Computed values

intermetallic Nb<sub>10</sub>Pb<sub>7</sub> (space group P-31m, no. 162) (under biaxial strain of -2.4% in the (0001) plane, other dimensions fixed) was studied in HISS, where its density of states within about 0.4 eV of the Fermi level equals 0.435 states/eV per atom, its energy relative to the unstrained cell equals 25.95 meV/atom and its mean in-plane stress, positive in tension equals -9.037 GPa.
intermetallic HfTiPt<sub>9</sub>In (space group I4/mmm, no. 139) (pressure: 4 GPa) was studied in LDA (VWN), where its density of states within about 0.4 eV of the Fermi level equals 0.407 states/eV per atom.
Pb<sub>5</sub>Se<sub>6</sub> (lead selenide) (space group R-3m, no. 166) was studied in rev-vdW-DF2, where its density of states within about 0.4 eV of the Fermi level equals 0.496 states/eV per atom.
Within PBEsol, MgMnCu2N (space group P4/mmm) is found to have a density of states within about 0.4 eV of the Fermi level of 0.396 states/eV per atom and a largest spin moment on one atom of 2.418 μB.
Within HSE06, intermetallic Sc<sub>6</sub>Ag<sub>2</sub>Ga<sub>3</sub>Sn (space group I4mm, no. 107) is found to have a density of states within about 0.4 eV of the Fermi level of 0.511 states/eV per atom.
Within LAK, BaSrCo4P8 (space group P4/mmm) (+3% biaxial strain in the (001) plane) is found to have a density of states within about 0.4 eV of the Fermi level of 0.477 states/eV per atom.
Sc<sub>2</sub>MnCdC (scandium manganese cadmium carbide) (space group P4/mmm, no. 123) was studied in r2SCAN, where its density of states within about 0.4 eV of the Fermi level equals 0.435 states/eV per atom and its largest spin moment on one atom equals 3.140 μB.
Within LDA, VSn3Se8 (space group P-3m1) (-2.25% biaxial strain in the (0001) plane, other dimensions held) is found to have a density of states within about 0.4 eV of the Fermi level of 0.335 states/eV per atom, a spin polarisation near the Fermi level of 55.79 % and a largest spin moment on one atom of 1.377 μB.
RuCoNi<sub>2</sub>Si<sub>8</sub> (ruthenium cobalt nickel silicide) (space group R-3m, no. 166) (pressure: 12 GPa) was studied in LDA, where its density of states within about 0.4 eV of the Fermi level equals 0.246 states/eV per atom.
Within LDA, IrCoSb<sub>2</sub>O<sub>8</sub> (space group P-1, no. 2) (-1.5% equibiaxial strain in (010)) is found to have a density of states within about 0.4 eV of the Fermi level of 0.472 states/eV per atom.
BaCa<sub>2</sub>Ag<sub>3</sub>O<sub>6</sub> (barium calcium silver oxide) (space group C2/m, no. 12) was studied in rSCAN, where its density of states within about 0.4 eV of the Fermi level equals 0.155 states/eV per atom.
Fe<sub>2</sub>TlTe<sub>3</sub> (iron thallium telluride) (space group Cmcm, no. 63) (90° spin spiral) was studied in AM05, where its density of states within about 0.4 eV of the Fermi level equals 0.709 states/eV per atom, its largest spin moment on one atom equals 1.966 μB and its energy relative to the parallel start equals -30.12 meV per Fe atom.
Within r²SCAN+SOC, Zr<sub>2</sub>WHf<sub>2</sub>C<sub>5</sub> (zirconium tungsten hafnium carbide) (space group R-3m, no. 166) (at the lattice parameters of Zr<sub>2</sub>WTi<sub>2</sub>C<sub>5</sub>) is found to have a density of states within about 0.4 eV of the Fermi level of 0.196 states/eV per atom.
Within HISS, intermetallic NpAlGa (space group P6/mmm, no. 191) (P6/mmm configuration, 40% heteroatomic pairs) is found to have a density of states within about 0.4 eV of the Fermi level of 0.412 states/eV per atom, a spin polarisation near the Fermi level of 5.67 % and a largest spin moment on one atom of 3.690 μB.
Within PBEsol, intermetallic Fe<sub>9</sub>Al<sub>8</sub>In<sub>4</sub> (space group P1, no. 1) (+0.75% equibiaxial strain in (100)) is found to have a density of states within about 0.4 eV of the Fermi level of 0.623 states/eV per atom, a spin polarisation near the Fermi level of -37.15 %, a largest spin moment on one atom of 2.122 μB, an energy relative to the unstrained cell of 1.267 meV/atom and a mean in-plane stress, positive in tension of 1.799 GPa.
intermetallic Hf<sub>6</sub>Co<sub>4</sub>Cu<sub>5</sub>Au (space group Amm2, no. 38) (pressure: 8 GPa) was studied in r2SCAN, where its density of states within about 0.4 eV of the Fermi level equals 0.669 states/eV per atom.
IrAlO<sub>4</sub> (iridium aluminum oxide) (space group I4<sub>1</sub>md, no. 109) was studied in HSE06, where its density of states within about 0.4 eV of the Fermi level equals 0.167 states/eV per atom.
Within r2SCAN, CuInSnTe<sub>4</sub> (copper indium tin telluride) (space group Imma, no. 74) is found to have a density of states within about 0.4 eV of the Fermi level of 0.420 states/eV per atom.
Pu<sub>3</sub>Ge (plutonium germanide) (space group P4mm, no. 99) was studied in r2SCAN, where its density of states within about 0.4 eV of the Fermi level equals 1.531 states/eV per atom and its largest spin moment on one atom equals 5.422 μB.
V<sub>2</sub>NiRu<sub>7</sub>Si<sub>6</sub> (vanadium nickel ruthenium silicide) (space group Fmm2, no. 42) (under biaxial strain of -2.25% in the (001) plane, other dimensions fixed) was studied in OFR2, where its density of states within about 0.4 eV of the Fermi level equals 0.510 states/eV per atom.
Within PBEsol, intermetallic CoCu<sub>6</sub>Al<sub>7</sub> (space group P2/m, no. 10) (+1.5% equibiaxial strain in (001)) (remark: doubtful: the k-mesh, or the interpolation on it, may be too coarse) is found to have a density of states within about 0.4 eV of the Fermi level of 0.270 states/eV per atom.
Measurements on MnTe (P63/mmc) find an ordered moment of 4.62 μB (for Mn, at 2 K, by neutron diffraction, on a single crystal). Within LDA, manganese(II) telluride (MnTe) (space group P6<sub>3</sub>/mmc, no. 194) (remark: not the ground state) is found to have a density of states within about 0.4 eV of the Fermi level of 1.175 states/eV per atom, a spin polarisation near the Fermi level of -46.11 % and a largest spin moment on one atom of 3.153 μB.
Within LDA, intermetallic Cu<sub>5</sub>RuAl<sub>6</sub> (space group Cmmm, no. 65) is found to have a density of states within about 0.4 eV of the Fermi level of 0.247 states/eV per atom.
When Co2B (I4/mcm) is measured, the ordered moment is 0.8 μB (tetragonal CuAl2-type, for Co). Within LDA, Co2B (space group I4/mcm) is found to have a density of states within about 0.4 eV of the Fermi level of 1.085 states/eV per atom, a spin polarisation near the Fermi level of -50.54 % and a largest spin moment on one atom of 0.986 μB.